Formula; Space group; experiment; Functional; Remark; Result
B2 ScRh; -; formation enthalpy -189 kJ/mol, or -0.979 eV/atom; RPA@PBEsol; doubtful: it includes the strain energy of another functional's geometry; formation energy -1.03 eV/atom
W4PdGaS8; No. 216; -; PBEsol; doubtful: the average over energy may be far from the value at the Fermi level itself, and can even change the other way; density of states within about 0.4 eV of the Fermi level 0.451 states/eV per atom